We ran HSE06 hybrid DFT on Sr2Ir2AlSi (P4mm) (-3% biaxial strain in the (001) plane) and found that its lowest optical phonon at the zone centre (negative if imaginary) is 96.17 cm⁻¹.
We ran r2SCAN meta-GGA on kesterite Ag2S4SiZn (uniaxial [110] strain of +1.6%) (remark: without LO-TO splitting) and found that its top optical phonon is 497 cm⁻¹.
We ran DFT-LDA on AuCu3In8 (No. 221) and found that its density of states within about 0.4 eV of the Fermi level is 0.329 states/eV per atom.
When AsTeY2 (No. 166) (in the unit cell of Y2PTe) is calculated with r²SCAN-L, the density of states within about 0.2 eV of the Fermi level is 0.368 states/eV per atom and the mean Fermi velocity is 6.215 10⁵ m/s.
When Hf3ZrCl8 (R3m) is calculated with HSE06+D3, the density is 5.971 g/cm³, the mean distance to the nearest neighbour is 2.560 Å, the lattice constant a is 6.646 Å, the lattice constant c is 19.85 Å, the mean distance from Zr to its 6 nearest neighbours is 2.585 Å and the mean distance from Hf to its 6 nearest neighbours is 2.559 Å.
When NaO3At (R3c) is calculated with PET-MAD-S 1.6 (machine-learned potential), the elastic constant C44 is 24.12 GPa, the highest zone-centre vibration of the computed cell is 620.0 cm⁻¹, the Poisson's ratio (Hill average) is 0.289, the longitudinal speed of sound in a polycrystal is 3.537 km/s, the transverse speed of sound in a polycrystal is 1.925 km/s and the elastic Debye temperature is 256.7 K.
We ran r2SCAN meta-GGA on In2SnPb (I-4m2) (+2% uniaxial strain along [010]) (remark: without LO-TO splitting) and found that its top optical phonon is 96 cm⁻¹.
When ordered Si0.5Sn0.5 (No. 187) ((0001) biaxial strain, ε = -0.8%) is calculated with GFN1-xTB (tight binding), the energy relative to the unstrained cell is 1.294 meV/atom and the mean in-plane stress, positive in tension is -0.940 GPa.
We ran HSE06 hybrid DFT on CCsFO3Pb (No. 187) and found that its volume is 18.3 Å³ per atom. In the lab, it shows a volume of 18.35 Å³/atom (293 K, diffraction).
We ran r²SCAN+rVV10 on layered CoLiO2 (uniaxial [1-100] strain of +2.4%) and found that its volume is 8.0 Å³ per atom. In the lab, unstrained CoLiO2 (R-3m) shows a volume of 8.06 Å³/atom (diffraction).
We ran HSE06 hybrid DFT on CaCd2Mg2 (No. 139) (remark: without LO-TO splitting) and found that its top optical phonon is 237 cm⁻¹.
We ran GGA-PBEsol on Heusler Co2FeGe (No. 225) (uniaxial [111] strain of +1.6%) and found that its computed band gap is 0.00 eV.